compound; space group; case; method; remark; result; experimental value
H4NBr(110) surface; P-43m, #215; slab thickness = 14.0 Å; DFT-r2SCAN; -; ionization energy 5.8 eV; -
SnGe2SiO8; Pm, #6; -; MACE-MPA-0 (machine-learned potential); -; elastic Debye temperature 717.8 K; -
GaBNSb; P3m1, #156; neutral antisite Ga on the Sb sublattice, 36-atom simulation cell, with respect to the elemental phases; DFT-PBE; doubtful: it includes the strain energy of another functional's geometry; formation energy -0.8 eV; -
rock-salt BaTe(110) surface; -; slab thickness = 4.9 Å; HSEsol; -; electron affinity 1.9 eV; BaTe (cubic, Fm-3m): electron affinity 1.43 eV (298 K)
PbCaB4C4(100) surface; I422, #97; slab thickness = 10.8 Å; DFT-PBE; -; ionization energy 4.6 eV; -
PbAs2O6; P-31m, #162; -; PW91; -; calculated band gap 2.1 eV; -
LiBGeO4(100) surface; I-4, #82; slab thickness = 9.0 Å; DFT-PBEsol; -; ionization energy 7.2 eV; -
Mg4CdZnO6; P-3m1; Al substituting for Zn, 1 in 4; PBE+D3(BJ); -; "calculated widest gap near the Fermi level 2.242 eV; calculated gap between filled and empty levels 0.000 eV"; -
lithium aluminum hydride LiAlH4; Cmm2, #35; neutral Al vacancy, biaxially strained by +0.75% in the (110) plane, cell of 48 atoms; DFT-PBE; -; "net spin moment of the cell 3 μB; largest spin moment on one atom 0.514 μB"; -
Mg2Si; Fm-3m; (111) surface, 18.3 Å film; DFT-PBE; -; electron affinity 2.6 eV; -
Y2K2SO3; Pm, #6; -; DFT-PBEsol; -; "mean electronic relative permittivity 4.037; long-wavelength refractive index (mean over directions) 2.009"; -
tantalum titanium carbide Ta2TiC3; Immm, #71; (010)-oriented surface, slab thickness = 8.9 Å; DFT-PBE; -; "mean distance to the nearest neighbour 2.133 Å; distance between the film's outermost nuclei 6.779 Å; shortest distance between two atoms 2.050 Å"; -
Mo-Pt compound MoPt2; Immm, #71; -; DFT-PBE; -; volume 15 Å³ per atom; volume 14.77 Å³/atom (diffraction)
hafnium vanadium sulfide HfVS4; P2/m, #10; -; DFT-PBE; -; "density of states within about 0.4 eV of the Fermi level 0.480 states/eV per atom; spin polarisation near the Fermi level 69.23 %; largest spin moment on one atom 0.985 μB"; -
scandium indium nitride Sc3InN4; R-3m, #166; neutral interstitial Li atom, 32-atom simulation cell, with respect to the elemental phases; MACE-MPA-0+D3(BJ) (machine-learned potential); -; formation energy 2.3 eV; -
Al2GaN2As; P21, #4; -; MACE-MPA-0 (machine-learned potential); -; formation energy -0.7 eV per atom; -
Pt-Cd-Pb compound PtCdPb; F-43m, #216; -; DFT-PBEsol; -; "lattice constant a 6.509 Å; density 12.39 g/cm³; mean distance to the nearest neighbour 2.819 Å; shortest distance between two atoms 2.819 Å"; -
niobium molybdenum tungsten selenide Nb2MoWSe8; -; isolated sheet; DFT-PBEsol; -; work function 5.5 eV; -
Co-Al-Fe compound Co3AlFe2; P-3m1, #164; -; DFT-PBE; -; "density 7.549 g/cm³; mean distance to the nearest neighbour 2.453 Å; lattice constant a 4.022 Å; lattice constant c 4.954 Å; mean distance from Al to its 8 nearest neighbours 2.479 Å; mean distance from Fe to its 8 nearest neighbours 2.463 Å"; -
Na2Sb2Te3Se; Pm, #6; -; MACE-MPA-0+D3(BJ) (machine-learned potential); -; "transverse speed of sound in a polycrystal 1.830 km/s; elastic Debye temperature 197.7 K"; -
Mo3ReTe8; Pmm2; neutral Mo-on-Te antisite (site 4 of 4), 24-atom cell, from the pure elements; rVV10; -; formation energy 3.9 eV; -
Nb2AsP; Cm, #8; -; DFT-PBE; -; volume 17 Å³ per atom; -
rhenium silver chloride ReAg2Cl6; R-3, #148; isolated sheet, 1-layer; DFT (LDA); -; magnetic moment 0.3 μB per atom; -
manganese boride Mn2B; I4/mcm, #140; (101)-oriented surface, slab thickness = 4.8 Å; DFT-PBE; doubtful; surface energy 3.5 J/m²; -
Ni4GeSi(100) surface; Pmn21, #31; slab thickness = 7.5 Å; PET-MAD-S 1.6 (machine-learned potential); -; surface energy 1.9 J/m²; -
Si4Ge3Sn; P3m1; Sb substituting for Sn, 1 in 4; GFN1-xTB (tight binding); -; density of states within about 0.4 eV of the Fermi level 0.197 states/eV per atom; -
NiPdGeSi(100) surface; Pmn21, #31; slab thickness = 5.1 Å; AM05; -; work function 4.4 eV; -
Ru3Pt; Imm2; neutral Ru vacancy (next to 3 Pt and 9 Ru), 36-atom cell; DFT-PBEsol; -; density of states within about 0.4 eV of the Fermi level 1.082 states/eV per atom; -
ZrHfSi2O8; Cm, #8; Nb atom occupying a Si lattice site (site 1 of 2), sublattice concentration 1/6; DFT-PBEsol; -; "lattice constant a 12.27 Å; lattice constant b 3.786 Å; lattice constant c 6.495 Å; mean distance from the doped site to its 6 nearest neighbours 2.038 Å; change in volume per atom 3.369 %"; -
Ni-Cu-Zn compound NiCuZn2; P4/mmm, #123; -; MACE-MPA-0 (machine-learned potential); -; volume 13 Å³ per atom; -
indium gallium aluminum arsenide InGaAlAs3; Cm, #8; neutral antisite In on the Al sublattice (site 2 of 2), 36-atom simulation cell, with respect to the elemental phases; BLYP; doubtful: it includes the strain energy of another functional's geometry; formation energy 1.6 eV; -
hafnium zirconium oxide HfZr3O8; Pmm2, #25; F atom occupying an O lattice site (site 1 of 6), doped with 12.5% fluorine; DFT-r2SCAN; -; "net spin moment of the cell 1 μB; largest spin moment on one atom 0.145 μB"; -